Calculated properties

Experiment gives unstrained AlF3 (R-3c) a band gap of 11.0 eV (approximate value).
Task: estimate the LDA result for cubic AlF3 (Pm-3m) (+2% biaxial strain in (001), no Poisson relaxation).
Answer: calculated energy gap 7.19 eV

Task: estimate the PBEsol result for a sheet of VHfS2Se2 (-1% uniaxial strain along a shortest lattice vector) (remark: doubtful).
Answer: workfunction 5.39 eV

Task: estimate the rigid-ion Morse (force field) result for tetragonal Ba2O9SrTi3 (P4mm) (biaxial ε∥ = +1.2%, (001) plane) (remark: doubtful).
Answer: elastic strain energy 2.424 meV per atom and average of the two in-plane principal stresses (tension taken as positive) 2.539 GPa

Task: estimate the PBEsol result for trigonal BiSbTe (P3m1) (uniaxial strain ∥ [1-100]: +3%).
Answer: ⟨ε⊥⟩ -1.091 %

As measured, Al2GaN3 (alloy, P63mc) has a band gap of 4.87 eV (film, optical transmittance and reflectance).
Q: What does HSE06@PBE give for monoclinic Al2GaN3 (Pm)?
A: The calculated energy gap is 4.32 eV.

Task: estimate the PBE result for orthorhombic C3GeSi3Sn (Pmm2) (uniaxial strain ∥ [100]: +3%).
Answer: cell parameter a 3.232 Å, cell parameter along the b axis 7.357 Å, c lattice constant 4.724 Å, mass density 4.607 g cm⁻³, ⟨dNN⟩ 2.035 Å and shortest Si–neighbor distance in the first coordination shell 1.904 Å

Q: What does PBEsol give for tetragonal ordered LiTa0.5Nb0.5O3 (P4/m) (at a pressure of 4 GPa)?
A: The V/N is 11.0 Å³ per atom.

Experimentally, FeO6Pb2Ta (alloy, R3m) has an ordered moment of 3.08 μB (for Fe, 10 K, neutron powder diffraction).
Q: What does r2SCAN give for cubic FeO6Pb2Ta (Fm-3m) (collinear AFM, moments changing sign from one (001) plane to the next)?
A: The maximum site-projected spin moment is 3.959 Bohr magnetons and the E − EFM (reference started ferromagnetic) is -8.77 meV per Fe atom.

Task: estimate the SCAN result for tetragonal MoO9W2 (P4/mmm) (at a pressure of 4 GPa).
Answer: calculated energy gap 0.20 eV

When O2Ti (I41/amd) is measured, the volume is 11.36 Å³/atom (diffraction).
Task: estimate the vdW-DF-C09 result for anatase O2Ti.
Answer: V/N 11.4 Å³ per atom

Q: What does PBEsol give for orthorhombic NbO5Ta (Pmc21) (uniaxial strain ∥ [100]: -3%)?
A: The cell parameter a is 3.671 Å, the cell parameter along the b axis is 7.352 Å, the c lattice constant is 6.253 Å, the mass density is 6.963 g cm⁻³, the ⟨dNN⟩ is 1.920 Å and the shortest O–neighbor distance in the first coordination shell is 1.895 Å.

Q: What does PBEsol give for tetragonal AlFe2Mo (I4/mmm) (+2.25% biaxial strain in (001), no Poisson relaxation)?
A: The net magnetic moment μ is 0.00 μB/atom.

Task: estimate the PBE+U result for tetragonal BaO2STi (P4/mmm) (remark: without LO-TO splitting).
Answer: highest phonon wavenumber at q = 0 (without LO–TO splitting) 361 cm⁻¹

Task: estimate the PBE result for trigonal ordered Mg0.5Zn0.5Te (P3m1).
Answer: lowest zone-center optical phonon frequency (negative if imaginary) 29.61 cm⁻¹, orientationally averaged electronic relative permittivity εr,∞ 7.043 and static refractive index n(0) averaged over directions 2.654

Task: estimate the PET-OMat-S (machine-learned potential) result for rhombohedral B2InN5Sc2 (R-3m).
Answer: V/N 9.4 Å³ per atom

Q: What does SCAN give for rhombohedral AgAl (R-3m)?
A: The D(E) averaged from about 0.2 eV below to about 0.2 eV above EF is 0.325 states/eV per atom and the average electron speed at the Fermi level is 9.680 10⁵ m/s.

Task: estimate the PBEsol result for monoclinic As3Ga2In2N (Pm).
Answer: shortest In–neighbor distance in the first coordination shell 2.179 Å and distance from indium to the furthest atom in its first coordination sphere 2.214 Å

Experimentally, CTa (Fm-3m) has a volume of 11.04 Å³/atom (diffraction).
Task: estimate the LDA result for WC-type CTa.
Answer: V/N 11.1 Å³ per atom

Q: What does r2SCAN give for orthorhombic Si4VW (Cmmm) (uniaxial strain ∥ [100]: -1%)?
A: The V/N is 12.9 Å³ per atom.

Q: What does LAK give for hexagonal N3Ta2V (P-6) (biaxial ε∥ = -0.75%, (0001) plane)?
A: The calculated energy gap is 0.00 eV.

Experimentally, Te (P3121) at ambient pressure has a band gap of 0.33 eV.
Q: What does PBEsol give for monoclinic Te (C2/m) (at a pressure of 1 GPa)?
A: The calculated energy gap is 0.00 eV.

Measurements on AgO3Sb (Fd-3m) find a band gap of 2.3 eV (powder, spectroscopic ellipsometry).
Q: What does HSE06 give for pyrochlore AgO3Sb?
A: The calculated Eg (direct) is 1.701 eV.

Task: estimate the SevenNet-l3i5 (machine-learned potential) result for tetragonal S2ScSi2V (P4mm).
Answer: bulk modulus B0 94 GPa

Task: estimate the MACE-MPA-0 (machine-learned potential) result for monoclinic La3O6Sc (Cm) (remark: without LO-TO splitting).
Answer: highest phonon wavenumber at q = 0 (without LO–TO splitting) 549 cm⁻¹